Relaxed structures from a DFT study of Rh on As's site in As2Se3 (P21/c)

They can include metastable forms and reference structures, such as a clean host or a free molecule. Learned potentials proposed many of the starting structures, and made any amorphous part.

A periodic cell (As23RhSe36, charge +1, atomic moments summing to 0.7 μB), relaxed in r2SCAN+rVV10 with forces of up to 0.22 eV/Å left:
60
Lattice="0 9.9959 0 0.1042 0 12.0943 12.9675 0 0.0064" pbc="T T T"
As 9.179 3.441 0.004
As 3.789 6.771 0.146
As 8.123 6.8 0.137
As 12.523 6.702 0.18
Se 0.131 8.817 1.119
Se 4.439 8.827 1.185
Se 8.847 8.82 1.177
Se 1.728 2.004 1.329
Se 6.29 2.039 1.467
Se 10.569 2.113 1.508
Se 2.278 5.949 1.875
Se 10.958 5.903 1.889
Se 6.616 5.954 1.855
As 1.688 8.082 2.843
As 10.415 8.042 2.857
As 6.011 8.055 2.856
As 0.456 2.988 3.168
As 4.928 3.019 3.267
As 9.14 3.068 3.271
Se 12.886 0.831 4.117
Se 4.37 0.886 4.248
Se 8.537 0.903 4.159
Se 0.309 7.005 4.559
Se 4.644 7.012 4.589
Se 8.998 7.018 4.582
Se 2.096 3.743 4.809
Se 10.699 3.722 5.002
Se 6.485 3.801 4.958
As 11.311 1.553 5.828
As 2.749 1.71 5.887
As 7.142 1.703 5.955
As 1.714 8.203 6.178
As 6.037 8.234 6.193
As 10.458 8.163 6.186
Se 2.39 6.144 7.203
Se 11.037 6.112 7.275
Se 6.763 6.22 7.261
Se 4.108 2.93 7.525
Se 12.569 2.56 7.639
Se 8.608 2.997 7.652
Se 0.228 9.014 7.936
Se 4.519 9.049 7.914
Se 8.941 9.127 7.869
As 3.918 6.932 8.907
As 12.631 6.886 8.927
As 8.303 7.047 8.932
Rh 10.689 2.134 9.137
As 2.723 1.928 9.268
As 7.022 2.041 9.282
Se 2.041 4.032 10.209
Se 6.473 4.133 10.29
Se 10.653 4.242 10.287
Se 11.198 7.851 10.643
Se 2.499 7.967 10.609
Se 6.869 8.068 10.628
Se 12.428 1.347 10.697
Se 8.936 1.406 10.737
Se 4.316 1.198 10.943
As 0.406 3.271 11.853
As 4.931 3.254 11.998

A periodic cell (As23RhSe36), relaxed in r2SCAN+rVV10 with forces of up to 0.25 eV/Å left:
60
Lattice="0 9.9959 0 0.1042 0 12.0943 12.9675 0 0.0064" pbc="T T T"
As 12.508 6.705 0.189
As 3.797 6.763 0.162
As 8.139 6.772 0.163
Se 0.141 8.825 1.12
Se 4.468 8.827 1.177
Se 8.841 8.824 1.167
Se 1.701 2 1.375
Se 6.23 2.027 1.476
Se 10.527 2.074 1.54
Se 6.619 5.934 1.874
Se 10.972 5.899 1.912
Se 2.286 5.954 1.892
As 1.695 8.098 2.846
As 10.399 8.046 2.858
As 6.03 8.052 2.858
As 0.414 2.986 3.185
As 4.846 2.995 3.276
As 9.074 3.059 3.253
Se 8.481 0.898 4.183
Se 12.845 0.859 4.182
Se 4.283 0.87 4.266
Se 0.313 7.027 4.559
Se 4.647 7.023 4.59
Se 8.994 7.032 4.585
Se 2.069 3.757 4.808
Se 10.621 3.723 4.969
Se 6.385 3.798 4.971
As 11.32 1.64 5.945
As 2.653 1.719 5.906
As 7.091 1.714 5.966
As 1.702 8.216 6.201
As 6.048 8.236 6.198
As 10.446 8.193 6.192
Se 2.387 6.141 7.199
Se 11.041 6.123 7.238
Se 6.774 6.212 7.257
Se 12.575 2.778 7.626
Se 4.02 2.909 7.559
Se 8.578 2.962 7.65
Se 0.206 9.021 7.945
Se 4.534 9.031 7.928
Se 8.929 9.109 7.897
As 3.915 6.912 8.907
As 12.623 6.87 8.914
As 8.324 7.007 8.937
Rh 10.77 2.036 9.169
As 2.594 1.932 9.288
As 7.032 1.999 9.29
Se 1.99 4.05 10.241
Se 6.451 4.091 10.297
Se 10.696 4.144 10.294
Se 11.198 7.85 10.637
Se 2.507 7.949 10.615
Se 6.881 8.016 10.637
Se 8.93 1.347 10.74
Se 12.435 1.283 10.77
Se 4.231 1.189 10.937
As 0.346 3.238 11.872
As 4.885 3.229 11.989
As 9.265 3.379 12.076

A periodic cell (As23RhSe36, charge -3, atomic moments summing to 0.7 μB), relaxed in r2SCAN+rVV10 with forces of up to 0.13 eV/Å left:
60
Lattice="0 9.9959 0 0.1042 0 12.0943 12.9675 0 0.0064" pbc="T T T"
As 3.678 6.687 0.121
As 12.218 6.76 0.059
As 8.079 6.864 0.081
Se 0.094 8.8 1.144
Se 8.628 8.944 1.133
Se 4.306 8.75 1.171
Se 6.242 1.882 1.55
Se 2.085 1.791 1.737
Se 10.821 1.655 1.793
Se 2.122 5.823 1.786
Se 6.566 5.923 1.78
Se 10.691 5.998 1.793
As 1.552 7.942 2.842
As 5.907 7.999 2.82
As 10.224 8.15 2.792
As 4.7 2.846 3.212
As 0.654 2.857 3.25
As 9.306 2.857 3.251
Se 8.523 0.849 4.344
Se 4.294 0.807 4.424
Se 0.122 6.946 4.543
Se 4.539 6.951 4.549
Se 8.852 7.119 4.511
Se 12.987 0.899 4.565
Se 6.36 3.805 4.794
Se 2.244 3.824 4.874
Se 10.738 3.728 4.964
As 6.975 1.831 5.965
As 2.766 1.853 6.081
As 10.296 8.378 6.1
As 1.49 8.244 6.16
As 5.921 8.191 6.154
As 11.464 1.813 6.305
Se 10.716 6.266 7.147
Se 2.164 6.166 7.223
Se 6.656 6.171 7.214
Se 8.441 3.082 7.502
Se 4.247 3.046 7.619
Se 12.721 3.119 7.824
Se 12.96 9.118 7.77
Se 8.683 9.206 7.757
Se 4.392 9.023 7.856
As 3.758 6.896 8.848
As 12.234 6.767 8.944
As 8.201 7.096 8.853
As 2.72 2.026 9.288
As 7.366 1.976 9.34
Rh 11.509 2.792 10.11
Se 10.696 5.005 10.143
Se 2.247 4.122 10.326
Se 9.501 1.218 10.412
Se 6.756 3.985 10.494
Se 2.397 7.914 10.599
Se 6.727 8.048 10.574
Se 11.091 8.185 10.596
Se 0.201 1.013 10.795
Se 4.335 1.132 10.891
As 0.412 3.119 11.706
As 9.969 2.94 12.005
As 5.019 3.111 12.008

A periodic cell (As23RhSe36, charge -4), relaxed in r2SCAN+rVV10 with forces of up to 0.12 eV/Å left:
60
Lattice="0 9.9959 0 0.1042 0 12.0943 12.9675 0 0.0064" pbc="T T T"
As 12.303 6.745 0.136
As 8.106 6.75 0.136
As 9.245 3.191 0.154
As 3.643 6.656 0.182
Se 4.398 8.771 1.102
Se 8.675 8.88 1.118
Se 12.825 8.926 1.098
Se 2.038 1.791 1.248
Se 6.281 1.91 1.476
Se 10.446 1.805 1.796
Se 2.044 6.019 1.806
Se 6.59 5.92 1.863
Se 10.779 6.032 1.9
As 5.94 8.054 2.802
As 10.263 8.217 2.832
As 1.406 8.43 2.848
As 0.53 2.606 3.004
As 4.71 2.887 3.102
As 9.293 2.848 3.69
Se 0.137 0.539 4.108
Se 4.092 0.792 4.086
Se 4.553 7.03 4.53
Se 0.163 7.131 4.532
Se 2.056 3.705 4.61
Se 8.903 7.108 4.568
Se 8.462 0.816 4.672
Se 6.197 3.657 4.922
Se 11.106 3.4 5.159
As 2.607 1.726 5.803
As 6.652 1.716 6.164
As 1.618 8.242 6.16
As 6.019 8.178 6.152
As 10.246 8.394 6.172
As 11.668 1.647 6.903
Se 2.293 6.143 7.133
Se 10.92 6.267 7.149
Se 6.719 6.089 7.197
Se 4.074 2.974 7.371
Se 0.131 3.308 7.71
Se 9.157 3.49 7.935
Se 4.493 8.992 7.865
Se 8.678 9.091 7.89
Se 0.209 9.013 7.967
As 3.847 6.875 8.851
As 8.265 6.889 8.883
As 12.41 6.893 8.912
As 7.46 2.241 8.968
As 2.696 2.011 9.166
Rh 11.156 2.563 9.165
Se 2.391 4.106 10.279
Se 6.642 4.093 10.349
Se 9.408 1.43 10.563
Se 12.837 1.359 10.617
Se 2.447 7.893 10.565
Se 6.799 7.909 10.589
Se 11.057 8.031 10.578
Se 4.488 1.139 10.662
Se 10.975 4.379 10.968
As 0.693 3.147 11.884
As 5.024 3.106 11.893

A periodic cell (As23RhSe36, charge -2), relaxed in r2SCAN+rVV10 with forces of up to 0.17 eV/Å left:
60
Lattice="0 9.9959 0 0.1042 0 12.0943 12.9675 0 0.0064" pbc="T T T"
As 3.685 6.717 0.112
As 12.26 6.763 0.087
As 8.07 6.87 0.079
Se 0.097 8.8 1.13
Se 8.63 8.948 1.127
Se 4.311 8.77 1.174
Se 6.303 1.923 1.541
Se 1.913 1.854 1.652
Se 10.828 1.715 1.78
Se 2.141 5.834 1.787
Se 6.564 5.937 1.783
Se 10.718 5.998 1.812
As 1.55 7.936 2.844
As 5.912 8.01 2.823
As 10.223 8.154 2.792
As 4.815 2.921 3.219
As 0.534 2.913 3.319
As 9.329 2.896 3.275
Se 4.253 0.858 4.333
Se 8.541 0.856 4.305
Se 12.965 0.88 4.528
Se 0.119 6.94 4.538
Se 8.846 7.125 4.506
Se 4.54 6.962 4.55
Se 6.394 3.824 4.832
Se 2.193 3.846 4.859
Se 10.746 3.764 5.001
As 7.021 1.805 5.95
As 2.736 1.848 6.031
As 10.293 8.385 6.092
As 1.496 8.205 6.167
As 5.921 8.2 6.153
As 11.468 1.809 6.303
Se 2.173 6.14 7.239
Se 6.653 6.189 7.221
Se 10.696 6.276 7.15
Se 8.473 3.058 7.498
Se 4.213 3.029 7.599
Se 12.749 3.097 7.819
Se 12.948 9.07 7.784
Se 8.697 9.223 7.766
Se 4.387 9.023 7.853
As 12.244 6.749 8.923
As 3.769 6.901 8.851
As 8.2 7.115 8.853
As 2.742 1.996 9.287
As 7.431 1.965 9.351
Rh 11.426 2.696 10.043
Se 10.595 4.912 10.053
Se 2.201 4.043 10.406
Se 9.571 1.233 10.498
Se 6.764 3.979 10.456
Se 2.398 7.931 10.587
Se 6.734 8.076 10.575
Se 11.066 8.104 10.596
Se 0.114 0.969 10.766
Se 4.365 1.143 10.898
As 0.542 2.942 11.911
As 9.943 3.048 12.019
As 5.057 3.134 11.999

A periodic cell (As23RhSe36, charge -4), relaxed in r2SCAN+rVV10 with forces of up to 0.13 eV/Å left:
60
Lattice="0 9.9959 0 0.1042 0 12.0943 12.9675 0 0.0064" pbc="T T T"
As 3.66 6.663 0.124
As 8.068 6.863 0.066
Se 0.022 8.769 1.142
Se 8.641 8.939 1.122
Se 4.305 8.732 1.153
Se 6.177 1.82 1.539
Se 10.822 1.596 1.818
Se 2.274 1.716 1.838
Se 2.097 5.826 1.784
Se 6.569 5.92 1.775
Se 10.636 5.971 1.773
As 1.493 7.969 2.807
As 5.9 7.992 2.811
As 10.249 8.145 2.774
As 4.542 2.734 3.167
As 0.741 2.791 3.241
As 9.315 2.804 3.277
Se 8.518 0.825 4.387
Se 4.337 0.759 4.526
Se 0.104 6.96 4.549
Se 4.534 6.956 4.544
Se 8.855 7.109 4.495
Se 0.049 0.865 4.598
Se 6.364 3.812 4.73
Se 10.784 3.734 4.94
Se 2.272 3.829 4.878
As 6.95 1.91 5.963
As 2.802 1.874 6.133
As 5.943 8.165 6.149
As 10.279 8.386 6.081
As 1.469 8.27 6.156
As 11.475 1.818 6.306
Se 10.713 6.277 7.145
Se 6.68 6.144 7.201
Se 2.132 6.189 7.221
Se 8.449 3.116 7.522
Se 4.267 3.092 7.623
Se 8.677 9.213 7.733
Se 12.705 3.148 7.84
Se 4.402 9.007 7.842
Se 12.959 9.148 7.794
As 3.749 6.884 8.836
As 8.218 7.096 8.839
As 12.221 6.786 8.949
As 2.662 2.034 9.291
As 7.342 1.989 9.323
Rh 11.581 2.811 10.171
Se 10.686 5.056 10.184
Se 2.332 4.174 10.288
Se 9.468 1.251 10.383
Se 6.754 3.973 10.54
Se 2.387 7.903 10.589
Se 6.719 8.044 10.552
Se 11.067 8.222 10.583
Se 0.35 1.121 10.903
Se 4.311 1.129 10.857
As 0.396 3.333 11.64
As 10.015 2.904 12.02
As 4.99 3.09 12.003
As 12.222 6.652 12.061

A periodic cell (As23RhSe36, charge -2), relaxed in r2SCAN+rVV10 with forces of up to 0.15 eV/Å left:
60
Lattice="0 9.9959 0 0.1042 0 12.0943 12.9675 0 0.0064" pbc="T T T"
As 9.299 3.239 0.06
As 3.62 6.719 0.143
As 12.3 6.731 0.086
As 8.087 6.821 0.138
Se 4.316 8.806 1.145
Se 12.863 8.853 1.103
Se 1.917 1.878 1.196
Se 8.711 8.897 1.159
Se 6.321 1.932 1.475
Se 10.719 1.901 1.563
Se 2.055 5.959 1.778
Se 6.551 5.956 1.831
Se 10.785 5.95 1.845
As 5.889 8.058 2.807
As 10.298 8.103 2.831
As 1.469 8.242 2.812
As 0.558 2.635 3.094
As 4.984 2.934 3.274
As 9.413 2.91 3.384
Se 0.202 0.536 4.1
Se 4.426 0.837 4.314
Se 8.631 0.816 4.348
Se 0.162 7.031 4.508
Se 4.538 7.002 4.549
Se 2.174 3.696 4.648
Se 8.897 7.051 4.561
Se 6.563 3.804 4.896
Se 10.956 3.429 5.115
As 2.73 1.74 5.866
As 7.291 1.813 6.058
As 1.588 8.204 6.116
As 5.947 8.204 6.165
As 10.301 8.246 6.172
As 11.592 1.503 6.702
Se 2.238 6.132 7.157
Se 10.913 6.171 7.2
Se 6.627 6.182 7.258
Se 4.123 2.995 7.468
Se 12.942 3.147 7.635
Se 8.759 3.212 7.654
Se 0.156 9.031 7.897
Se 4.403 9.015 7.867
Se 8.764 9.109 7.878
As 3.767 6.907 8.869
As 12.429 6.928 8.913
As 8.186 7.003 8.924
Rh 10.986 2.397 9
As 2.72 2.033 9.217
As 7.243 2.159 9.286
Se 2.24 4.121 10.285
Se 6.632 4.148 10.438
Se 9.224 1.382 10.549
Se 12.658 1.374 10.514
Se 10.807 4.375 10.617
Se 2.381 7.962 10.576
Se 6.763 8.02 10.624
Se 11.054 8.043 10.576
Se 4.439 1.189 10.789
As 0.531 3.191 11.83
As 4.964 3.155 12.01

A periodic cell (As47RhSe72), relaxed in r2SCAN+rVV10:
120
Lattice="0.1042 9.9959 12.0943 -0.1042 9.9959 -12.0943 -12.9675 9.9959 -0.0064" pbc="T T T"
Se -2.493 12.015 -10.632
Se -6.441 15.908 -10.261
As -11.352 18.018 -9.244
As -3.908 13.019 -8.912
Se -4.513 10.882 -7.948
Se -0.138 10.881 -7.904
Se -12.765 17 -7.527
Se -8.427 16.984 -7.525
Se -2.367 13.745 -7.2
Se -6.592 13.779 -7.188
As -5.916 11.707 -6.172
As -1.672 11.694 -6.151
As -10.364 21.745 -6.178
As -2.685 8.222 -5.937
As -11.376 18.229 -5.918
As -7.033 18.217 -5.925
Se -2.07 6.175 -4.867
Se -10.71 16.171 -4.888
Se -6.369 16.176 -4.861
Se -2.051 16.182 -4.883
Se -8.922 12.962 -4.586
Se -8.99 22.958 -4.551
Se -4.437 12.947 -4.507
Se -0.425 12.883 -4.486
Se -4.215 9.092 -4.227
Se -12.879 19.075 -4.189
Se -8.543 19.065 -4.204
Se -4.228 19.096 -4.206
As -4.817 6.983 -3.205
As -0.493 6.954 -3.201
As -9.145 16.95 -3.213
As -4.798 16.979 -3.201
As -0.482 16.964 -3.211
As -10.33 11.963 -2.859
Rh -2.161 12.109 -2.934
As -5.917 11.959 -2.831
As -10.433 21.983 -2.83
As -6.052 21.967 -2.829
Se -2.282 4.086 -1.851
Se -10.906 14.077 -1.853
Se -10.998 24.106 -1.853
Se -6.524 14.048 -1.829
Se -2.354 14.182 -1.789
Se -6.219 8.01 -1.484
Se -1.918 7.952 -1.488
Se -10.551 17.97 -1.494
Se -6.22 17.971 -1.477
Se -1.888 17.971 -1.478
Se -3.99 11.318 -1.412
Se -0.529 11.347 -1.33
Se -0.118 1.191 -1.174
Se -8.747 11.17 -1.2
Se -8.835 21.193 -1.172
Se -4.463 21.186 -1.175
As -12.609 23.279 -0.203
As -3.796 3.243 -0.132
As -12.43 13.239 -0.135
As -8.1 13.211 -0.14
As -8.162 23.231 -0.114
As -3.761 13.336 -0.025
As -4.828 6.77 0.114
As -0.517 6.754 0.122
As -4.828 16.75 0.129
As -9.159 16.751 0.116
As -0.475 16.757 0.126
As -9.164 26.739 0.118
Se -4.187 8.83 1.149
Se -12.84 18.835 1.103
Se -8.51 8.795 1.174
Se -8.493 18.804 1.156
Se -4.163 18.797 1.173
Se -12.816 28.806 1.178
Se -11.189 21.992 1.371
Se -11.036 12.014 1.464
Se -6.713 11.982 1.465
Se -2.383 12.046 1.528
Se -6.73 22.001 1.468
Se -10.684 15.942 1.84
Se -6.34 15.902 1.848
Se -1.992 15.898 1.846
Se -10.677 25.898 1.838
Se -2.027 5.936 1.856
As -6.933 8.018 2.842
As -2.618 8.06 2.834
As -6.937 18.019 2.836
As -2.587 18.015 2.838
As -11.276 18.075 2.803
As -12.444 13.007 3.202
As -8.128 12.996 3.198
As -12.492 23.007 3.166
As -8.076 23.003 3.233
As -3.818 13.032 3.251
Se -8.723 10.887 4.206
Se -4.405 10.906 4.229
Se -0.095 10.902 4.196
Se -8.668 20.888 4.223
Se -12.666 17.042 4.534
Se -4.005 7.026 4.563
Se -8.346 17.013 4.561
Se -3.996 17.003 4.564
Se -10.857 13.801 4.85
Se -10.872 23.772 4.815
Se -6.583 13.792 4.88
Se -2.252 13.804 4.918
As -5.933 11.743 5.941
As -1.583 11.745 5.937
As -10.223 21.74 5.903
As -11.265 18.251 6.148
As -2.608 8.245 6.172
As -6.948 18.238 6.161
Se -10.626 16.192 7.197
Se -6.277 16.193 7.215
Se -4.541 12.979 7.539
Se -0.173 12.973 7.528
Se -12.772 19.088 7.88
Se -8.457 19.078 7.884
As -9.059 16.961 8.878
As -1.584 11.966 9.249
Se -6.54 14.086 10.263
Se -10.449 17.984 10.61

A periodic cell (As47RhSe72, charge +2), relaxed in r2SCAN+rVV10:
120
Lattice="0.1042 9.9959 12.0943 -0.1042 9.9959 -12.0943 -12.9675 9.9959 -0.0064" pbc="T T T"
Se -2.472 12.004 -10.553
Se -6.412 15.92 -10.275
As -11.332 17.953 -9.251
As -3.79 13.021 -8.778
Se -0.11 10.8 -7.841
Se -4.427 10.882 -7.839
Se -12.752 16.93 -7.547
Se -8.405 16.957 -7.529
Se -6.569 13.784 -7.15
Se -2.226 13.647 -6.983
As -1.691 11.45 -6.147
As -5.96 11.686 -6.148
As -10.3 21.743 -6.107
As -2.665 8.178 -5.95
As -11.323 18.13 -5.966
As -7.047 18.224 -5.927
Se -10.694 16.102 -4.875
Se -2.105 6.154 -4.831
Se -6.391 16.204 -4.83
Se -2.076 16.178 -4.81
Se -9.029 12.979 -4.602
Se -8.849 22.977 -4.554
Se -4.679 13.086 -4.397
Se -4.161 9.198 -4.265
Se -12.836 19.017 -4.271
Se -0.602 12.795 -4.195
Se -8.587 19.068 -4.226
Se -4.226 19.119 -4.225
As -0.491 6.948 -3.2
As -4.775 7.108 -3.176
As -9.149 16.957 -3.203
As -4.83 17.037 -3.173
As -0.477 16.977 -3.175
Rh -2.772 12.165 -3.019
As -10.419 11.958 -2.852
As -6.351 12.105 -2.804
As -10.185 21.965 -2.808
As -5.95 21.988 -2.811
Se -0.61 11.483 -2.161
Se -10.935 24.079 -1.885
Se -2.235 4.099 -1.818
Se -10.959 14.068 -1.815
Se -6.8 14.192 -1.758
Se -2.752 14.247 -1.817
Se -1.869 8.023 -1.488
Se -6.214 8.089 -1.465
Se -10.573 17.99 -1.498
Se -6.254 18.043 -1.457
Se -1.898 17.957 -1.451
Se -4.401 11.383 -1.391
Se -8.808 11.188 -1.175
Se -0.137 1.17 -1.143
Se -8.652 21.21 -1.129
Se -4.39 21.208 -1.128
As -12.634 23.323 -0.372
As -3.746 3.277 -0.085
As -12.469 13.216 -0.085
As -8.007 23.266 -0.074
As -8.303 13.245 -0.049
As -4.01 13.389 0.028
As -4.813 6.817 0.105
As -0.508 6.757 0.12
As -0.504 16.722 0.141
As -9.196 16.775 0.128
As -4.877 16.793 0.139
As -9.142 26.744 0.111
Se -12.863 18.83 1.118
Se -8.513 8.795 1.191
Se -4.164 8.851 1.178
Se -8.549 18.817 1.193
Se -4.168 18.814 1.197
Se -11.331 22.022 1.186
Se -12.797 28.757 1.182
Se -2.479 12.092 1.419
Se -11.069 11.985 1.528
Se -6.825 12.016 1.493
Se -6.6 22.023 1.516
Se -2.037 5.922 1.838
Se -2.037 15.875 1.844
Se -10.652 25.852 1.807
Se -10.717 15.944 1.852
Se -6.379 15.933 1.859
As -6.923 8.016 2.845
As -2.6 17.993 2.846
As -11.298 18.068 2.83
As -2.597 8.036 2.851
As -6.969 18.043 2.858
As -12.601 22.983 3.109
As -8.018 23.009 3.245
As -12.474 12.976 3.274
As -8.144 13.043 3.271
As -3.836 13.014 3.256
Se -0.134 10.867 4.144
Se -8.726 10.909 4.247
Se -4.394 10.881 4.226
Se -8.618 20.89 4.231
Se -3.99 6.98 4.576
Se -12.677 17.016 4.562
Se -8.346 17.025 4.6
Se -4.016 16.998 4.574
Se -10.905 23.73 4.699
Se -6.533 13.801 4.911
Se -2.224 13.782 4.881
Se -10.939 13.781 4.963
As -10.262 21.716 5.846
As -1.585 11.718 5.926
As -5.875 11.743 5.965
As -2.606 8.216 6.175
As -11.276 18.242 6.163
As -6.949 18.271 6.177
Se -10.601 16.202 7.223
Se -6.217 16.259 7.252
Se -4.464 12.998 7.535
Se -0.171 12.953 7.512
Se -12.776 19.088 7.899
Se -8.47 19.12 7.89
As -9.036 17.002 8.892
As -1.583 11.966 9.264
Se -6.433 14.118 10.276
Se -10.452 17.979 10.622

A periodic cell (As47RhSe72, charge -2), relaxed in r2SCAN+rVV10:
120
Lattice="0.1042 9.9959 12.0943 -0.1042 9.9959 -12.0943 -12.9675 9.9959 -0.0064" pbc="T T T"
Se -2.444 12.069 -10.691
Se -6.491 15.901 -10.285
As -11.415 17.989 -9.148
As -3.839 13.09 -8.96
Se -4.414 10.928 -7.999
Se -13.033 20.956 -7.96
Se -12.871 16.937 -7.494
Se -8.48 16.952 -7.494
Se -2.275 13.9 -7.326
Se -6.55 13.773 -7.213
As -5.86 11.692 -6.226
As -1.604 11.834 -6.219
As -10.379 21.77 -6.211
As -2.819 8.289 -5.977
As -7.085 18.209 -5.931
As -11.711 18.031 -5.674
Se -2.043 6.35 -4.859
Se -10.566 16.036 -4.894
Se -6.385 16.178 -4.851
Se -2.098 16.202 -4.872
Se -8.812 12.877 -4.604
Se -4.354 12.865 -4.584
Se -0.342 13.076 -4.561
Se -8.971 22.973 -4.597
Se -4.418 9.05 -4.275
Se -8.565 19.068 -4.202
Se -4.261 19.12 -4.196
Se -0.768 9.979 -4.141
As -0.366 7.674 -3.651
As -4.89 6.934 -3.234
As -9.128 16.937 -3.215
As -4.819 16.997 -3.199
As -0.527 16.986 -3.203
As -10.261 11.923 -2.888
Rh -1.831 11.965 -2.922
As -10.433 22.022 -2.863
As -6.026 21.983 -2.857
As -5.679 11.816 -2.843
Se -2.236 4.125 -1.911
Se -6.343 13.918 -1.868
Se -10.842 14.057 -1.919
Se -2.265 14.144 -1.851
Se -10.918 24.161 -1.867
Se -6.259 7.977 -1.494
Se -3.723 11.159 -1.45
Se -10.6 17.929 -1.519
Se -6.247 17.982 -1.48
Se -1.902 18.044 -1.475
Se -2.216 7.922 -1.406
Se -0.233 11.326 -1.25
Se -0.084 1.21 -1.194
Se -8.688 11.132 -1.231
Se -8.83 21.208 -1.207
Se -4.423 21.223 -1.206
As -3.749 3.296 -0.187
As -7.988 13.172 -0.208
As -12.351 13.268 -0.185
As -12.515 23.336 -0.18
As -3.628 13.224 -0.117
As -8.147 23.239 -0.141
As -0.741 6.774 -0.008
As -4.787 6.838 0.112
As -9.198 16.75 0.093
As -4.846 16.751 0.107
As -0.517 16.796 0.127
As -9.202 26.752 0.138
Se -12.927 18.796 1.078
Se -8.531 18.799 1.14
Se -8.57 8.798 1.207
Se -4.212 18.798 1.163
Se -12.858 28.812 1.242
Se -4.364 8.885 1.261
Se -10.963 12.038 1.401
Se -6.657 11.952 1.437
Se -11.094 22.04 1.396
Se -6.701 22.012 1.43
Se -2.24 12.033 1.534
Se -10.719 15.924 1.803
Se -6.375 15.893 1.808
Se -2.061 15.901 1.81
Se -10.725 25.903 1.849
Se -2.155 5.959 1.866
As -2.703 8.088 2.84
As -6.986 18.001 2.822
As -2.662 17.995 2.847
As -11.363 18.056 2.75
As -6.978 7.981 2.859
As -12.373 13.06 3.125
As -8.1 12.969 3.152
As -3.721 13.039 3.199
As -12.42 23.035 3.174
As -8.038 23.019 3.202
Se -8.706 10.879 4.197
Se -4.339 10.928 4.206
Se -0.036 10.924 4.193
Se -8.638 20.89 4.172
Se -12.726 17.038 4.52
Se -8.412 16.985 4.523
Se -4.095 16.976 4.535
Se -4.068 7.065 4.603
Se -10.773 13.837 4.776
Se -6.545 13.794 4.814
Se -10.798 23.779 4.828
Se -2.212 13.835 4.917
As -5.899 11.76 5.895
As -1.535 11.77 5.924
As -10.163 21.727 5.884
As -11.307 18.237 6.119
As -6.998 18.182 6.143
As -2.648 8.271 6.177
Se -6.408 16.134 7.219
Se -10.694 16.186 7.198
Se -4.519 12.994 7.506
Se -0.123 12.994 7.505
Se -12.796 19.097 7.859
Se -8.511 19.06 7.858
As -9.122 16.956 8.877
As -1.538 11.987 9.225
Se -6.519 14.098 10.238
Se -10.49 17.999 10.619

A periodic cell (As47RhSe72, charge -4), relaxed in r2SCAN+rVV10:
120
Lattice="0.1042 9.9959 12.0943 -0.1042 9.9959 -12.0943 -12.9675 9.9959 -0.0064" pbc="T T T"
Se -2.465 12.028 -10.551
Se -6.471 15.92 -10.249
As -11.509 18.045 -9.279
As -3.872 13.008 -8.788
Se -4.499 10.896 -7.824
Se -0.149 10.911 -7.673
Se -12.816 16.999 -7.481
Se -8.441 17.037 -7.516
Se -6.707 13.81 -7.265
Se -2.305 13.784 -7.127
As -6.045 11.838 -6.152
As -10.239 21.813 -6.111
As -2.752 8.235 -5.903
As -11.407 18.262 -5.922
As -7.023 18.256 -5.924
As -1.644 11.836 -5.828
Se -10.692 16.218 -4.867
Se -6.317 16.234 -4.863
Se -2.306 16.304 -4.932
Se -2.088 6.192 -4.83
Se -4.547 13.048 -4.613
Se -8.832 13.07 -4.448
Se -0.366 13.091 -4.294
Se -4.277 19.28 -4.284
Se -4.317 9.055 -4.23
Se -12.896 19.108 -4.185
Se -8.545 19.108 -4.199
As -4.896 6.96 -3.181
As -0.484 6.982 -3.189
As -9.116 16.987 -3.201
As -4.747 17.143 -3.22
As -0.831 16.803 -3.103
As -10.244 12.043 -2.766
As -5.676 11.95 -2.812
As -10.44 21.987 -2.845
As -6.006 22.031 -2.791
Rh -1.495 12.807 -1.969
Se -2.311 15.072 -1.895
Se -10.767 24.153 -1.899
Se -2.232 4.139 -1.75
Se -3.565 11.184 -1.745
Se -6.213 13.996 -1.66
Se -10.831 14.13 -1.709
Se -6.297 7.994 -1.474
Se -10.523 17.965 -1.458
Se -6.222 18.073 -1.466
Se -1.982 18.268 -1.481
Se -1.867 7.97 -1.446
Se -8.66 11.204 -1.15
Se -12.735 21.121 -1.202
Se -8.789 21.143 -1.23
Se -0.059 1.233 -1.119
Se -4.403 21.229 -1.146
As -12.683 23.35 -0.508
As -3.075 12.871 -0.135
As -7.898 13.209 -0.099
As -8.251 23.162 -0.098
As -3.761 3.258 -0.045
As -12.373 13.252 -0.021
As -0.775 16.721 -0.001
As -4.882 6.783 0.116
As -4.772 16.869 0.127
As -9.275 26.726 0.135
As -0.477 6.756 0.159
As -9.124 16.74 0.158
Se -4.196 8.864 1.082
Se -8.581 8.782 1.179
Se -12.706 18.806 1.157
Se -8.514 18.796 1.22
Se -0.018 18.829 1.236
Se -4.236 18.903 1.281
Se -6.595 11.922 1.51
Se -6.79 21.97 1.498
Se -11.007 11.999 1.557
Se -2.103 11.603 1.731
Se -10.613 21.807 1.732
Se -2.05 5.965 1.847
Se -6.31 15.927 1.818
Se -2.208 15.932 1.802
Se -10.83 25.902 1.805
Se -10.639 15.869 1.866
As -6.97 8.043 2.827
As -2.635 8.115 2.79
As -11.243 17.986 2.898
As -6.951 17.993 2.889
As -2.615 18.053 2.881
As -12.148 22.895 3.111
As -3.589 12.844 3.179
As -8.011 12.972 3.198
As -8.33 22.845 3.196
As -12.428 12.968 3.323
Se -8.627 10.896 4.248
Se -4.32 10.857 4.34
Se -12.797 20.901 4.387
Se -4.026 7.131 4.515
Se -8.599 20.809 4.466
Se -12.733 17.015 4.56
Se -8.365 16.955 4.597
Se -4.029 16.997 4.607
Se -6.406 13.821 4.799
Se -10.772 13.824 4.866
Se -2.113 13.775 4.852
Se -10.737 23.822 4.922
As -5.865 11.815 5.978
As -1.403 11.784 6.008
As -2.59 8.424 6.126
As -10.164 21.811 6.066
As -6.994 18.196 6.207
As -11.416 18.334 6.199
Se -6.36 16.142 7.265
Se -10.8 16.247 7.252
Se -8.731 13.024 7.514
Se -4.487 13.063 7.578
Se -0.1 13.124 7.612
Se -0.004 9.205 7.764
Se -8.514 19.062 7.905
As -9.2 16.949 8.89
As -1.494 12.048 9.299
Se -6.526 14.105 10.35
Se -10.559 17.979 10.641
